Simulation summary

| compound | space group | system | method | result | expt. |
|---|---|---|---|---|---|
| silver | Fm-3m, no. 225 | ε_biax = -2% in the (001) plane | PBE+D3(BJ) | ab-plane ρ × λ 8.403 10⁻¹⁶ Ω m²; ρλ figure of merit for c-axis transport 8.329 10⁻¹⁶ Ω m²; direction-averaged in-plane stress σ_ip (positive for tension) -1.892 GPa | - |
| rock-salt tin(II) telluride | Fm-3m, no. 225 | at p = 6 GPa | r²SCAN+SOC | cell volume per atom 29 Å3/atom | SnTe (Fm-3m) at ambient pressure: volume 31.55 Å³/atom (diffraction) |
| Li2MgAg3 | P-3m1, no. 164 | - | PBE+D4 | calculated electronic band gap 0.0 eV | - |
| rock-salt strontium sulfide | Fm-3m, no. 225 | +2.4% uniaxial strain parallel to [111] | r2SCAN | ΔE vs. the undeformed cell 3.175 meV per atom; longitudinal stress in uniaxial tension (+) or compression (−) 1.744 GPa | - |